brucite (Mg(OH)$_{2}$) by DFT (r2SCAN) -> magnetic moment per atom 0.00 μ_B/atom
InZrF7 (P42nm) by DFT (r2SCAN) -> ΔH$_{f}$ -3.47 eV atom⁻¹
alpha-Hg$_{2}$MoO$_{4}$ (C2/c), (010) surface plane by r²SCAN+rVV10 -> E$_{vac}$ − E$_{VBM}$ (semilocal DFT) 6.73 eV, semilocal electron affinity χ = E$_{vac}$ − E$_{C}$ 4.83 eV
Tl$_{2}$Cu$_{2}$SiS$_{4}$ (Ccce) by r²SCAN+rVV10 -> cell volume per atom 20.7 A^3/atom
GeHMe2(NEt2), 120 °C by B3LYP-D3(BJ) saddle energies with OrbMol vibrations in transition-state theory and a hole-coating simulation -> log10 of the precursor exposure needed to coat the hole, in Pa·s 2.31
4H-SiC with aluminum doping of 10^19.3 cm⁻³ for a growth temperature of 1750 °C and an anion share of 1 by r²SCAN -> decimal logarithm of the hole number density per cubic centimetre 18.54, log₁₀ of the charge carried by compensating defects in e per cm³ 13.13, chemical-potential supersaturation -0.747 eV
Ta2N (P-31m), (20-21) surface by DFT (r2SCAN) -> E$_{surf}$ 2.95 J/m^2
BaPdH (Cmcm) by DFT (r2SCAN) -> cell volume per atom 23.5 A^3/atom
BiHgO$_{2}$Cl (R$\bar{3}$m), (0001) surface plane by HSE06, with the vacuum from r²SCAN+rVV10 -> ionization potential from the HSE06 hybrid functional 8.48 eV, EA (HSE06, most stable surface) 5.35 eV
Be-doped GaSb (10^20.1 cm⁻³) grown at 700 °C with an anion share of 0.83 by HSE (33% exact exchange) defect energies in mass action (remark: in holes, at the solubility limit) -> base-10 logarithm of the doping limit per cm³ 20.22
chalcopyrite CuInS$_{2}$ (I$\bar{4}$2d) by hybrid DFT (HSE06) -> computed bandgap 1.29 eV [measured: band gap = 1.5 eV (optical absorption and thermoreflectance)]
GdNiBC (P4/nmm) by DFT (r2SCAN) -> cell volume per atom 12.3 A^3/atom
HfCoSn (P$\bar{6}$2m) by DFT (r2SCAN) -> ΔH$_{f}$ -0.38 eV atom⁻¹
Hf$_{2}$ON$_{2}$ (Iba2) by DFT (r2SCAN) -> mass density 10.48 g/cm^3, ΔE vs. competing phases -19 meV atom⁻¹
KBaNiF7 (P21) by r²SCAN+U -> magnetic moment per atom 0.00 μ_B/atom
Pd$_{5}$TlAs (P4/mmm) by DFT (r2SCAN) -> cell volume per atom 16.5 A^3/atom
LaScGa (I4/mmm) by DFT-PBE -> ΔH$_{f}$ -0.45 eV atom⁻¹
Cs$_{2}$PdCl$_{4}$ (P4/mmm) by r²SCAN+rVV10 -> magnetic moment per atom 0.00 μ_B/atom
CeFeCoGe$_{2}$ (I$\bar{4}$m2) by DFT (r2SCAN) -> ΔH$_{f}$ -0.45 eV atom⁻¹
Nb$_{3}$Rh$_{2}$Bi$_{2}$ (I4/mmm), (001) surface plane by r²SCAN+rVV10 -> E$_{surf}$ 0.21 J/m^2
Te2SeI2 (R-3m) by optB86b-vdW -> ΔH$_{f}$ 0.12 eV atom⁻¹
NiTaNbSe$_{6}$ (R3m) by r²SCAN+rVV10 (remark: the magnetic order is undecided) -> maximum magnetic moment on an individual atom 0.32 μB, volume magnetization μ$_{0M}$ 0.04 T, absolute value of the spin polarization at E$_{F}$ 27 %, FM stabilisation energy against the most favourable competing order 0.0 meV per magnetic atom
BaCoN (P4/mmm) by r²SCAN+rVV10 -> magnetic moment per atom 0.00 μ_B/atom
Ni$_{5}$Al$_{4}$Si$_{6}$ (I$\bar{4}$), non-spin-polarized by DFT (r2SCAN) -> ΔH$_{f}$ -0.52 eV atom⁻¹